We ran OFR2 on PdSi2 (Pnnm) and found that its density of states within about 0.2 eV of the Fermi energy is 0.302 states/eV per atom and its energy difference ΔE with respect to the C2/m phase is -62.56 meV per atom.

When Ca2AlCrF10 (calcium aluminum chromium fluoride) (P-1) (at 6 GPa) is calculated with SCAN0, the largest on-site spin moment is 2.862 Bohr magnetons.

When γ-TiAl (P4/mmm) is calculated with DFT-r2SCAN, the lattice parameter a is 2.812 Å, the unit-cell edge length c is 4.062 Å, the density ρ is 3.870 g/cm³, the mean nearest-neighbor separation is 2.812 Å, the minimum first-shell distance around Al is 2.812 Å and the longest center-to-vertex distance in the Al coordination polyhedron is 2.842 Å. Experiment gives TiAl (tetragonal P4/mmm) a = 2.826, c = 4.074 Å (phase in multiphase Dy-doped Ti-Al alloy, XRD Rietveld refinement). Experiment gives TiAl (γ, P4/mmm) a density of 3.7 g/cm³.

We ran DFT-PBEsol on Ni5CuSb2 (nickel copper antimonide) (R3m) (ordering with R3m symmetry, 25% of pairs unlike) and found that its density of states within about 0.4 eV of the Fermi energy is 0.779 states/eV per atom and its total energy minus that of the R-3m configuration in which 100% of pairs are unlike is 94.86 meV per atom.

When Ge1 Li2 Pb1 Se4 (I-42m) is calculated with DFT-HSE06, the electron band mass is 0.33 m0.

When Nb2Co intermetallic (I4/mcm) is calculated with RPA@r2SCAN, the E_form is -0.13 eV atom⁻¹.

We ran B1WC on Na3TaF8 (C2/c) (-1% biaxial strain in the (100) plane) and found that its theoretical smallest direct gap is 6.850 eV.

When trirutile MgTa2O6 is calculated with PET-OMat-S (machine-learned potential), the cell volume per atom is 11.7 Å^3/atom. When it is measured, the volume is 11.38 Å³/atom (diffraction).

We ran MACE-MPA-0 (machine-learned potential) on SnCu3O4 (Pc) (remark: doubtful: it relaxed to a cell whose proportions differ from the given one's by over 8%) and found that its cell volume per atom is 12.9 Å^3/atom.

When ordered Ge3Sn0.5Si1.5C3 (Pm) (biaxially strained by +2% in the (001) plane) is calculated with DFT-r2SCAN, the cell volume per atom is 14.6 Å^3/atom.

When bcc Fe (Im-3m) (-0.8% uniaxial strain along [111]) is calculated with TPSS, the density of states within about 0.2 eV of the Fermi energy is 0.872 states/eV per atom, the Fermi-surface average of vF is 4.203 10⁵ m/s, the spin polarization P close to the Fermi level is 45.64 % and the largest on-site spin moment is 2.280 Bohr magnetons. In experiments on unstrained Fe (Im-3m), the ordered moment is 2.2 μB (for Fe, polarized neutron diffraction).

When LaLu5IrTe2 (lanthanum lutetium iridium telluride) (Amm2) is calculated with DFT-HSE06 (remark: doubtful: it includes the strain energy of another functional's geometry), the E_form is -0.88 eV atom⁻¹.